Calculated properties

formula  symmetry  case  theory  result  measured
Hf5Se  No. 12  -  DFT (LDA)  calculated energy gap 0.00 eV  -
M'-LuTaO4  P2/c  -  DFT-r2SCAN  minimum optical phonon frequency ω_min at the Γ point (imaginary modes negative) 93.23 cm^-1; average ε∞ 4.403; zero-frequency electronic refractive index (directional average) 2.098  electronic permittivity 4.18 (M'-type fergusonite, P2/a, ceramic, 300 K, infrared reflectivity fit)
SnZrSe3Te  No. 156  -  DFT (LDA)  density of electronic states g(E) within roughly 0.2 eV on either side of the Fermi level 0.164 states/eV per atom  -
Cr3B4  No. 71  -  vdW-DF-cx  density of electronic states g(E) within roughly 0.2 eV on either side of the Fermi level 0.643 states/eV per atom  -
KNaIn2Br4  P2/m  -  DFT-PBEsol  directional harmonic mean hole mass ⟨1/mh*⟩⁻¹ 0.901 m0; Hill shear modulus 7.45 GPa; Hill-averaged Young's modulus 19.77 GPa; highest Gamma-point phonon wavenumber of the calculated cell 140.5 cm^-1; VRH Poisson's ratio 0.328; aggregate compressional wave velocity VP 2.739 km/s  -
Cu3SbS4  No. 215  -  DFT-HSE06  Hill shear modulus 30.33 GPa; Hill-averaged Young's modulus 79.59 GPa; elastic modulus C11 95.12 GPa; elastic modulus C12 58.40 GPa; elastic modulus C44 42.45 GPa; VRH Poisson's ratio 0.312  -
Rb2NaInI4  No. 10  -  DFT-HSE06  calculated smallest valence-to-conduction band gap at the same k-point 3.591 eV  -
stishovite (silica)  -  -3% uniaxial strain along [100]  SCAN  average volume per atom 7.7 A^3/atom  unstrained SiO2 (P42/mnm): volume 7.79 Å³/atom (diffraction)
SrTiNb2O8  No. 12  on the lattice of SrGeNb2O8  HSE12s  minimum optical phonon frequency ω_min at the Γ point (imaginary modes negative) 58.67 cm^-1  -
indium vanadate-III  -  +0.75% shear strain between [010] and [001]  DFT-PBEsol  elastic strain energy 0.106 meV atom⁻¹; stress in shear 0.333 GPa  -
Ni2AgCuIn2  No. 156  -1% biaxial strain in the (11-20) plane  DFT (LDA)  average volume per atom 14.3 A^3/atom  -
RbCaSbI6  P312  -  SG4  calculated smallest valence-to-conduction band gap at the same k-point 2.709 eV  -